Calculated properties

- manganese telluride [F-43m]: r2SCAN average volume per atom 32.5 Å³ per atom [experiment: MnTe (P63/mmc): volume = 25.20 Å³/atom (diffraction)]